Na2Li2TeSe (space group R3m) by DFT (PBEsol) -> lattice constant a 4.723 Å, lattice constant c 23.06 Å
NaAg$_{2}$ (space group No. 227) by r2SCAN meta-GGA -> lattice constant a 7.916 Å [measured: a = 7.943 Å (powder X-ray diffraction)]
SnSi5C6 (space group P3m1) by DFT (PBE) -> lattice constant a 3.182 Å, lattice constant c 15.69 Å
Hf$_{2}$TiCN$_{2}$ (space group No. 156), substitutional boron impurity at the carbon site (BC), 1 in 4 by r2SCAN meta-GGA -> lattice constant a 3.186 Å, lattice constant c 7.718 Å, mean distance from the doped site to its 6 nearest neighbours 2.232 Å, change in volume per atom 0.985 %
TaWTe$_{4}$ (space group No. 187), under -3% of biaxial strain in the (0001) plane by rev-vdW-DF2 -> lattice constant a 3.496 Å, lattice constant c 14.21 Å
In2GaAlO6 (space group R3), Sn substituting for Al, 1 in 4 by DFT (PBE) -> lattice constant a 5.290 Å, lattice constant c 14.39 Å, mean distance from the doped site to its 6 nearest neighbours 2.096 Å, change in volume per atom 3.624 %
CrCl3 (space group P3212) by rev-vdW-DF2 -> lattice constant a 5.941 Å, lattice constant c 18.48 Å [measured: a = 6.01, c = 17.3 Å (CrCl3 type (D0_4))]
Li$_{2}$ZnGe (space group No. 216), substitutional indium impurity at the zinc site (InZn), 1 in 8 by DFT (PBEsol) -> lattice constant a 6.179 Å, mean distance from the doped site to its 8 nearest neighbours 2.795 Å, change in volume per atom 4.137 %